{"formula": "rhombohedral Hf₅Tl₂B₈", "sg": "R-3m", "xc": "r2SCAN meta-GGA", "formation energy [eV/atom]": -0.82}
{"formula": "triclinic Mn₂InSbO₆", "sg": "P-1", "xc": "r2SCAN+U", "cell volume per atom [Å³/atom]": 12.6}
{"formula": "rhombohedral ordered Cd₀.₇₅Zn₀.₂₅O", "sg": "R-3m", "xc": "a fit to the RPA's screening (on r2SCAN's bands)", "screening parameter [Å⁻¹]": 1.45}
{"formula": "Ag20Bi3RuF32", "sg": "I-4", "xc": "HSEsol", "formation energy [eV/atom]": -1.36}
{"formula": "tetragonal MnSiAsSe", "sg": "I4/m", "xc": "r2SCAN meta-GGA", "density [g/cc]": 3.79, "energy relative to the most stable decomposition products [meV atom⁻¹]": 263, "cohesive energy [eV/atom]": 3.59, "N(EF) [per eV per atom]": 0.29}
{"formula": "YNi4Ru", "sg": "Cmmm", "case": "(131) surface", "xc": "r2SCAN meta-GGA", "specific surface energy [J/m2]": 2.07}
{"formula": "tetragonal Mg₃Co₄ZnGe₃Sb", "sg": "P4/nmm", "xc": "r2SCAN meta-GGA", "largest local moment [Bohr magnetons]": 0.89, "magnetization [T]": 0.00, "absolute value of the spin polarization at EF [%]": 0.00, "FM stabilisation energy against the most favourable competing order [meV per magnetic atom]": -17}
{"formula": "cubic LiAg₂CeF₆", "sg": "Fm-3m", "xc": "HSE06 hybrid DFT", "density [g/cc]": 5.18, "energy relative to the most stable decomposition products [meV atom⁻¹]": 191}
{"formula": "orthorhombic germanium disulfide (GeS₂)", "sg": "Ibam", "xc": "HSE06 hybrid DFT", "computed min. direct gap [eV]": 3.13}
{"formula": "tetragonal AcFe₉Si₄", "sg": "I4/mcm", "xc": "r2SCAN meta-GGA", "cell volume per atom [Å³/atom]": 13.9}
{"formula": "tetragonal ordered Mg₀.₂Zn₀.₈Te", "sg": "I-4", "case": "(100)-oriented surface", "xc": "r2SCAN+rVV10", "specific surface energy [J/m2]": 0.52}
{"formula": "RbInW2O8", "sg": "P2/c", "xc": "r2SCAN+rVV10", "magnetization M [μB per atom]": 0.00}
{"formula": "orthorhombic Cs₂Se₂", "sg": "Pbam", "xc": "G0W0 with spin-orbit coupling", "computed bandgap energy [eV]": 3.17}
{"formula": "orthorhombic Li₂Sr₃B₂₆", "sg": "Cmmm", "case": "compare: mixture", "xc": "PBEsol against the same mixture relaxed again", "ΔE vs. competing-phase mixture (PBEsol) [meV atom⁻¹]": 41}
{"formula": "triclinic CuP₁₅", "sg": "P-1", "xc": "HSE06 hybrid DFT", "computed bandgap energy [eV]": 1.75}
{"formula": "triclinic copper metavanadate (CuV₂O₆)", "sg": "P-1", "xc": "r2SCAN+U", "remark": "the magnetic order is undecided", "largest local moment [Bohr magnetons]": 0.65, "magnetization [T]": 0.00, "FM stabilisation energy against the most favourable competing order [meV per magnetic atom]": 0.0, "lab value": "ordered moment 0.72 μB (for Cu, assuming one of two possible magnetic structures, extrapolated to 0 K, by neutron diffraction, on a powder)"}
{"formula": "monoclinic Lu₃HfV₄O₁₂", "sg": "P2₁/m", "xc": "r2SCAN meta-GGA", "remark": "the magnetic order is undecided", "magnetization M [μB per atom]": 0.00}
{"formula": "orthorhombic BaDyCuSe₃", "sg": "Cmcm", "xc": "r2SCAN+rVV10", "formation energy [eV/atom]": -1.86}
{"formula": "monoclinic SrCa₂Pb₄S₇", "sg": "C2/m", "xc": "derived from a search for surface states (r2SCAN+rVV10)", "remark": "may differ on a face or cut of like energy", "semilocal Eg(surface)/Eg(bulk) [%]": 98}
{"formula": "orthorhombic calcium magnesium oxide (CaMgO₂)", "sg": "Pmmn", "xc": "DD-RSH-CAM", "computed bandgap energy [eV]": 7.54}
{"formula": "monoclinic Hf₂TaO₅N", "sg": "P2₁/c", "xc": "HSE06 hybrid DFT", "computed min. direct gap [eV]": 4.51, "density [g/cc]": 10.36, "energy relative to the most stable decomposition products [meV atom⁻¹]": 36}
{"formula": "tetragonal TiFeCo₂", "sg": "P4/mmm", "case": "(111)-oriented surface", "xc": "r2SCAN meta-GGA", "electron work function [eV]": 4.15}
{"formula": "cubic ZrCu₄Zn", "sg": "F-43m", "case": "(100)-oriented surface", "xc": "r2SCAN meta-GGA", "specific surface energy [J/m2]": 1.94}
{"formula": "monoclinic Zn₆Ni₂₃FeO₃₀", "sg": "Cm", "xc": "r2SCAN+U", "smallest principal value of the conduction-band effective mass tensor [m_0]": 0.30, "electron effective mass in the heaviest direction [m_0]": 0.31, "CB to CB+1 separation ΔE at the CBM k-point [eV]": 0.72, "closest approach in energy of the next band to the lowest conduction band in the vicinity of the CBM [eV]": 0.57, "magnitude of the exchange splitting of the conduction band edge [eV]": 0.02, "energy separation to the next band at the valence band maximum [eV]": 1.07}
{"formula": "orthorhombic Gd₄Bi₂O", "sg": "Pmmn", "xc": "r2SCAN+rVV10", "magnetization M [μB per atom]": 0.00}
{"formula": "cubic Y₂MgSe₄", "sg": "Fd-3m", "xc": "r2SCAN meta-GGA", "formation energy [eV/atom]": -1.99}
{"formula": "cubic ZnAl₃", "sg": "Pm-3m", "case": "(221)-oriented surface", "xc": "r2SCAN meta-GGA", "specific surface energy [J/m2]": 0.91}
{"formula": "orthorhombic Cs₃SbO₄", "sg": "Pmmn", "xc": "HSE06 hybrid DFT", "computed bandgap energy [eV]": 4.64}
{"formula": "cubic Mn₃₁ReN₃₂", "sg": "Pm-3m", "xc": "r2SCAN meta-GGA", "magnetization M [μB per atom]": 0.03}
{"formula": "Mn2GaB2", "sg": "Cmmm", "case": "(041) surface", "xc": "r2SCAN meta-GGA", "specific surface energy [J/m2]": 1.38}
{"formula": "rhombohedral BiGeSe₂I", "sg": "R3m", "xc": "r2SCAN+D4", "cell volume per atom [Å³/atom]": 29.8}
{"formula": "triclinic Zn₂₀Ge₂Si₁₈AsN₃₉", "sg": "P1", "case": "neutral zinc vacancy, Zn-rich", "xc": "r2SCAN meta-GGA", "defect formation enthalpy ΔHf [eV]": 1.17}